DFT results

Task: estimate the r²SCAN+SOC result for rhombohedral AlIn₄N₂Sb₃ (R3m) (in the In₄AlN₂As₃ lattice) (remark: doubtful).
Answer: density of states within about 0.2 eV of the Fermi level 0.155 states/eV per atom

Q: What does PBEsol+DMFT give for rhombohedral Cu₂Ni₄Sb₃Sn₃ (R32)?
A: The largest lasting moment of a d shell in the paramagnet is 0.049 μB, the largest instantaneous moment of a d shell is 0.952 μB and the mass enhancement of the quasiparticles is 1.127.

Task: estimate the r²SCAN result for tetragonal AlC₂Hf (P4/mmm).
Answer: formation energy -0.18 eV per atom

Q: What does PET-OMat-S+D3(BJ) (machine-learned potential) give for tetragonal As₂CaGe (I4̄2d) (remark: without LO-TO splitting)?
A: The highest zone-center phonon is 283 cm⁻¹.

Q: What does optB86b-vdW give for rhombohedral In₃Te₄ (R3̄m) (+1% (0001) biaxial strain)?
A: The density of states within about 0.2 eV of the Fermi level is 0.263 states/eV per atom, the energy relative to the unstrained cell is 1.103 meV/atom and the mean in-plane stress, positive in tension is 0.603 GPa.

Q: What does r²SCAN give for tetragonal AuPt₃ (P4/mmm)?
A: The volume is 15.8 Å³ per atom.

Q: What does r²SCAN give for VWAl (Cmcm)?
A: The electron-phonon coupling constant λ is 0.254 and the electrons' mean free path at 300 K is 11.04 nm.

Q: What does rMS-RPBEl give for bcc Au?
A: The density of states within about 0.4 eV of the Fermi level is 0.278 states/eV per atom.

Q: What does PET-OMat-S (machine-learned potential) give for rhombohedral Hg₂S₅SeZn₄ (R3m) ((0001) biaxial strain, ε_∥ = +2%, ε_⊥ = 0)?
A: The energy relative to the unstrained cell is 7.274 meV/atom and the mean in-plane stress, positive in tension is 2.419 GPa.

Experimentally, CdS (hexagonal, P63mc) has a density of 4.82 g/cm³ (298 K).
Q: What does PBEsol give for CdS (P3121)?
A: The density is 5.459 g/cm³, the lattice constant c is 9.436 Å and the mean distance from the S site to its 4 nearest neighbours is 2.551 Å.

Q: What does PBEsol give for orthorhombic AsBInP (Pmm2) (remark: without LO-TO splitting)?
A: The highest zone-center phonon is 785 cm⁻¹.

Task: estimate the r²SCAN+SOC result for triclinic ordered PtI₀.₇₅Br₁.₂₅ (P1) (remark: doubtful).
Answer: hole mass (harmonic mean over directions) 1.850 m_e

Task: estimate the HSE12s result for rhombohedral Al₃InPSb₃ (R3m).
Answer: theoretical smallest direct gap 0.982 eV and hole mass (harmonic mean over directions) 0.204 m_e

Q: What does BEEF-vdW give for tetragonal F₂Fe₂OPb₂S₂ (I4/mmm) ((001) biaxial strain, ε_∥ = -3%, ε_⊥ = 0)?
A: The density of states within about 0.2 eV of the Fermi level is 0.385 states/eV per atom, the spin polarisation near the Fermi level is -36.83 %, the largest spin moment on one atom is 3.290 μB, the energy relative to the unstrained cell is 21.52 meV/atom and the mean in-plane stress, positive in tension is -6.645 GPa.

Task: estimate the PBEsol result for orthorhombic Ga₃Hf₂Ir₃Mg₃Ti (Imm2) (+3.6% (001) biaxial strain).
Answer: volume 15.9 Å³ per atom

Task: estimate the r²SCAN result for AgGeBi (P3m1) (remark: doubtful: the cell's symmetry or starting geometry may have kept it from a lower structure).
Answer: density of states within about 0.2 eV of the Fermi level 0.406 states/eV per atom and mean Fermi velocity 8.538 10⁵ m/s

Experimentally, Zr0.25Ti0.75 (alloy, α (hcp), P63/mmc) has a band gap of 0 eV (a metal, no gap).
Q: What does HSE06 give for orthorhombic ordered Zr₀.₂₅Ti₀.₇₅ (Cmcm)?
A: The theoretical band gap is 0.00 eV.

Task: estimate the PBEsol result for orthorhombic BaMgTe₂ (Pnma).
Answer: static dielectric constant 12.6

Task: estimate the PBEsol result for cubic Co₂InMn (Fm3̄m).
Answer: elastic Debye temperature 393.6 K

Q: What does r²SCAN give for tetragonal AsB₂Bi (P4̄m2)?
A: The elastic constant C33 is 209.0 GPa, the elastic constant C44 is 104.7 GPa, the Poisson's ratio (Hill average) is 0.164, the longitudinal speed of sound in a polycrystal is 5.510 km/s, the transverse speed of sound in a polycrystal is 3.494 km/s and the elastic Debye temperature is 445.9 K.

Task: estimate the PBEsol result for In4GaAs5 (I-4).
Answer: volume 27.0 Å³ per atom

When PNO (alloy, I-42d) is measured, the formation enthalpy is -371.7 kJ/mol, or -1.284 eV/atom (298 K, high-temperature solution calorimetry in sodium molybdate melt).
Q: What does RPA@r²SCAN give for PNO (P32)?
A: The formation energy is -1.13 eV per atom.

Task: estimate the AM05 result for hexagonal AlCu (P6/mmm) (uniaxially strained by +2.4% along [11̄00], zero transverse strain) (remark: doubtful).
Answer: energy relative to the unstrained cell 4.761 meV/atom

Task: estimate the HSE06 result for TiIrRuSn (I-4m2).
Answer: volume 15.4 Å³ per atom